DFT results

According to DFT (r2SCAN), ScAlB4 in P6/mmm (1 + 1 superlattice) has a ρλ along the c-axis of 8.067 10⁻¹⁶ Ω m².

At the DFT (r2SCAN) level, Ga₂SeSTe in Cc, #9 shows a volume per atom of 28 Å^3/atom.

At the PBEsol+D3(BJ) level, SiS in Cmc2<sub>1</sub>, No. 36 (+2% biaxial strain parallel to (010)) (remark: doubtful: the cell's symmetry or starting geometry may have kept it from a lower structure) shows a volume per atom of 21 Å^3/atom.

According to DFT-LDA, L12 Pt<sub>3</sub>In in Pm-3m, No. 221 (uniaxially strained by +1.2% along [001]) has a volume per atom of 16 Å^3/atom. Experiment gives unstrained Pt3In (Pm-3m) a volume of 15.86 Å³/atom (diffraction).